DFT results

crystal & space group & system & method & remark & result & experimental value \\
\hline
TaMnRuAl & F-43m & - & DFT-LDA & - & lattice constant a 5.996 Å & - \\
VTaSe$_{4}$ & P-6m2 & - & PBE+D3(BJ) & - & lattice constant a 3.375 Å; lattice constant c 12.08 Å & - \\
MgBe$_{2}$As$_{2}$ (11-20) & P-3m1 & 7.5 Å thick film & r2SCAN meta-GGA & - & mean distance to the nearest neighbour 2.318 Å; distance between the film's outermost nuclei 5.997 Å; shortest distance between two atoms 2.202 Å & - \\
ZrTiO$_{4}$ (100) & Pmma & 9.7 Å thick film & r2SCAN meta-GGA & - & theoretical smallest direct gap 3.090 eV & bulk ZrTiO4 (alloy, Pbcn): band gap = 3.65 eV (diffuse reflectance at room temperature) \\
KLiNb$_{2}$O$_{6}$ & C2 & - & r2SCAN meta-GGA & - & mean electron mass 2.69 m_e & - \\
V$_{2}$STe$_{2}$ & P-6m2 & - & GGA-PBEsol & - & density of states within about 0.2 eV of the Fermi level 0.480 states/eV per atom; spin polarisation near the Fermi level -51.00 %; largest spin moment on one atom 1.040 μB & - \\
Mg$_{3}$ZnO$_{4}$ (110) & P4/mmm & 10.6 Å thick film & DFT-LDA & - & ionization energy 5.1 eV & - \\
GeSb$_{2}$Te$_{4}$ (10-11) & R-3m & 11.0 Å thick film & GGA-PBEsol & doubtful & distance between the film's outermost nuclei 10.24 Å & - \\
Pb2STe & R-3m & (11-20) surface, 8.9 Å film & r2SCAN meta-GGA & - & surface energy 0.3 J/m2 & - \\
zinc-blende BP & - & - & GGA-PBE & - & volume 12 Å³/atom & volume = 11.77 Å³/atom (diffraction) \\
Co$_{4}$NiSi$_{10}$ & C2/m & point defect Pt$_\text{Co}$ (site 2 of 2), Pt doping level: 25% & GGA-PBEsol & - & density of states within about 0.4 eV of the Fermi level 0.246 states/eV per atom & - \\
PdNiGeSi (100) & Pmn2$_{1}$ & 5.2 Å thick film & GGA-PBE & - & density of states within about 0.2 eV of the Fermi level 0.431 states/eV per atom & - \\
Bi3SbSe2Te4 & Cm & - & PBE+D3(BJ) & - & theoretical band gap 0.3 eV & - \\
WO$_{3}$ & Pm-3m & point defect v$_\text{W}^{0}$, W-rich environment, 32 atoms per supercell & GGA-PBEsol & - & defect formation energy 18.7 eV & - \\
InGa$_{3}$Se$_{3}$S & P3m1 & point defect Ga$_\text{i}^{0}$, relative to the pure elements, supercell of 32 atoms & PBEsol+D3 & doubtful: it includes the strain energy of another functional's geometry & defect formation energy 1.2 eV & - \\
WMo$_{3}$O$_{12}$ & Pm & point defect P$_\text{O}$ (site 4 of 12), P doping level: 2.08% & rVV10 & - & lattice constant a 3.911 Å; lattice constant b 3.728 Å; lattice constant c 14.70 Å; mean distance from the doped site to its nearest neighbour 2.224 Å; change in volume per atom 3.850 % & - \\
ThCoSi$_{3}$ & I4mm & - & r2SCAN+rVV10 & - & density of states within about 0.2 eV of the Fermi level 0.313 states/eV per atom & - \\
Ca$_{6}$BiSiN$_{2}$ & Fm-3m & point defect Bi$_\text{Si}^{0}$, relative to the pure elements, supercell of 40 atoms & r2SCAN+rVV10 & doubtful: it includes the strain energy of another functional's geometry & defect formation energy -2.5 eV & - \\
Sc4HfZrO10 & Amm2 & - & SevenNet-0 (machine-learned potential) & - & energy of formation -3.6 eV/atom & - \\
Ti$_{3}$VAl$_{2}$C$_{2}$ & P3m1 & point defect N$_\text{C}$ (next to 3 Ti and 3 V), N doping level: 25% & DFT-LDA & - & density of states within about 0.4 eV of the Fermi level 0.479 states/eV per atom & - \\
hexagonal close-packed Li (0001) & - & 7.6 Å thick film & rSCAN & - & work function 3.4 eV & Li (phase not stated): work function = 2.9 eV (polycrystal, flagged as not well substantiated, field emission) \\
germanane (GeH) & P-3m1 & sheet, 2 layers thick & rev-vdW-DF2 & - & cleavage energy 0.2 J/m2 & - \\
TaNO & C2/m & (001) surface, 19.2 Å film & PBE0@PBE & - & electron affinity 3.6 eV & - \\
HfZrSe$_{2}$Te$_{2}$ & C2/m & sheet, 2 layers thick & rev-vdW-DF2 & doubtful & work function 5.1 eV & - \\